Sn$_2$ZnSeTe$_2$ in P3m1; rSCAN (remark: doubtful: it includes the strain energy of another functional's geometry); formation energy per atom: -0.30 eV/atom
Hg$_6$Se$_5$Te in R3; LDA; formation energy per atom: -0.17 eV/atom
Ta2O5 in Cmmm; GGA-PBE; formation energy per atom: -2.81 eV/atom [observed: Ta2O5 (β, orthorhombic): formation enthalpy -2047.3 kJ/mol, or -3.0313 eV/atom]
rhombohedral lanthanum oxyfluoride in R$\bar{3}$m; GGA-PBEsol; formation energy per atom: -3.93 eV/atom [observed: formation enthalpy -4.184 eV/atom (powder, 298 K, oxide melt drop solution calorimetry)]
Nb$_4$AsP$_3$ in C2; PET-OMat-S (machine-learned potential); formation energy per atom: -0.90 eV/atom
TiNiSi in F-43m; GGA-PBEsol; formation energy per atom: -0.81 eV/atom
Y$_3$NbO$_7$ in Cmmm; MACE-MPA-0+D3(BJ) (machine-learned potential); formation energy per atom: -3.47 eV/atom
AlIn$_2$N$_3$ in P$\bar{6}$m2; LDA (remark: doubtful: it includes the strain energy of another functional's geometry); formation energy per atom: -0.13 eV/atom
In3NTe3 in P-62m; LDA (remark: doubtful: it includes the strain energy of another functional's geometry); formation energy per atom: 0.15 eV/atom
AuAl in R$\bar{3}$m; GGA-PBE; formation energy per atom: -0.30 eV/atom [observed: AuAl (β): formation enthalpy -77.4 kJ/mol, or -0.401 eV/atom]
InGa$_3$Sb$_3$As in P3m1; GGA-PBEsol; formation energy per atom: -0.10 eV/atom
ZrGe$_2$O$_6$ in C222; GGA-PBE; formation energy per atom: -2.14 eV/atom
AlInN2 in P4/nmm; GGA-PBE; formation energy per atom: -0.25 eV/atom
Ti$_2$SiGe in P$\bar{6}$m2; rev-vdW-DF2 (remark: doubtful: it includes the strain energy of another functional's geometry); formation energy per atom: -0.40 eV/atom
Ti$_3$V$_2$C$_2$N$_3$ in R3m; PET-OMat-S (machine-learned potential); formation energy per atom: -1.20 eV/atom
LuGdNi$_8$B$_2$ in P6/mmm; PBE+U; formation energy per atom: -0.50 eV/atom
Fe$_{13}$Mn$_3$ in P4/mmm; AM05 (remark: doubtful: it includes the strain energy of another functional's geometry); formation energy per atom: 0.05 eV/atom
Sn2MgO3 in P4/nmm; rev-vdW-DF2; formation energy per atom: -1.79 eV/atom
ZrWMo2N4 in P-3m1; revTPSS (remark: doubtful: it includes the strain energy of another functional's geometry); formation energy per atom: -0.62 eV/atom
Pb$_3$Zr$_2$SnO$_9$ in Pm; GGA-PBEsol; formation energy per atom: -2.21 eV/atom
HfZr3S8 in P4/mmm; MACE-MPA-0 (machine-learned potential); formation energy per atom: -1.28 eV/atom
AsSb$_3$SeTe$_5$ in Cm; rSCAN (remark: doubtful: it includes the strain energy of another functional's geometry); formation energy per atom: -0.02 eV/atom
CoNi$_2$CuAl$_4$ in Pmmm; GGA-PBEsol; formation energy per atom: -0.55 eV/atom
CoPt$_2$Cu in R3m; PET-OMat-S (machine-learned potential); formation energy per atom: -0.01 eV/atom
Li2HfMoO6 in R-3; LDA; formation energy per atom: -2.86 eV/atom
HfMn in P$\bar{6}$m2; GGA-PBEsol (remark: not the ground state); formation energy per atom: 0.36 eV/atom
Heusler TiNi$_2$Al; GGA-PBEsol; formation energy per atom: -0.63 eV/atom
Cs$_2$LiCoF$_6$ in P$\bar{3}$m1; PBE+U; formation energy per atom: -2.80 eV/atom
HfZrS$_4$ in P2$_1$/m; WC (remark: doubtful: it includes the strain energy of another functional's geometry); formation energy per atom: -1.71 eV/atom
W$_2$S$_3$Se in R3m; LDA (remark: doubtful: it includes the strain energy of another functional's geometry); formation energy per atom: -0.95 eV/atom
Sc$_2$SeTe$_2$ in Cm; SevenNet-0 (machine-learned potential) (remark: doubtful: it includes the strain energy of another functional's geometry); formation energy per atom: -1.21 eV/atom
La$_5$Sb$_3$ in P6$_3$/mcm; r2SCAN+D3(BJ) (remark: doubtful: it includes the strain energy of another functional's geometry); formation energy per atom: -1.19 eV/atom [observed: formation enthalpy -853.7 kJ/mol, or -1.106 eV/atom (300 K, direct-reaction isoperibol calorimetry)]